sphalerite (ZnS) by LDA+U → V/N 17.8 Å3/atom; vs experiment: volume 20.51 Å³/atom (diffraction)
Ti₃Pt₂Ga (P4/mmm, No. 123) by DFT-LDA → V/N 14.7 Å3/atom
Sn₃Si₇ (I4̄m2, No. 119) by DFT-LDA → V/N 23.4 Å3/atom
B19 TiNi (Pmma) by TM → V/N 13.2 Å3/atom; vs experiment: TiNi (P21/m): volume 13.68 Å³/atom (diffraction)
Cd3SnS3Te (R3m) by LC-ωPBE → V/N 27.3 Å3/atom
Hf₂PdN (R3m, No. 160) by DFT (PBEsol) → V/N 14.8 Å3/atom
TiW₃ (P4/mmm, No. 123) by PET-MAD-S 1.6 (machine-learned potential) → V/N 16.0 Å3/atom
CaMgAgAlS₄ (I4̄, No. 82) by r2SCAN+D3(BJ) → V/N 23.4 Å3/atom
CoPdSi₂ (Pmc2₁, No. 26) by PET-OMat-S (machine-learned potential) → V/N 13.3 Å3/atom
HfNiGe (P6₃mc, No. 186) by MS-B86bl → V/N 15.3 Å3/atom
PtAg₃ (Pm3̄m, No. 221) by HSE12s → V/N 16.9 Å3/atom
NbSiBi (P4/nmm, No. 129) by r2SCAN meta-GGA → V/N 19.6 Å3/atom
Al₃InSe₄ (Pm3̄m, No. 221) by TM → V/N 20.9 Å3/atom
RbHS (Cmcm, No. 63) by DFT-LDA → V/N 22.9 Å3/atom
Mg₄SnSe₂Te₃ (R3m, No. 160) by PET-OMat-S (machine-learned potential) → V/N 25.5 Å3/atom
Ti₂IrSi₂ (Immm, No. 71) by HSE06 hybrid DFT → V/N 14.6 Å3/atom
Ti₂Ir₂NiCuAl₂ (P4̄m2, No. 115) by r2SCAN meta-GGA → V/N 13.7 Å3/atom
Ni₄SnSiO₈ (F4̄3m, No. 216) by r2SCAN+rVV10 → V/N 10.1 Å3/atom
Pr₂Sn₂O₅S₂ (I4/mmm, No. 139) by MACE-MPA-0 (machine-learned potential) → V/N 17.8 Å3/atom
CdAlSbSe (R3m) by MACE-MPA-0+D3(BJ) (machine-learned potential) → V/N 28.5 Å3/atom
MgZrAuAg (F4̄3m, No. 216) by SevenNet-0 (machine-learned potential) → V/N 19.1 Å3/atom
SrIrAl₄Si₂ (P4/mmm, No. 123) by HISS+SOC → V/N 18.2 Å3/atom
α-NSe, at p = 1 GPa by rev-vdW-DF2 → V/N 17.5 Å3/atom
KAlO₂ (Pna2₁, No. 33) by DFT-LDA → V/N 14.0 Å3/atom; vs experiment: KAlO2 (Pbca): volume 14.35 Å³/atom (300 K, diffraction)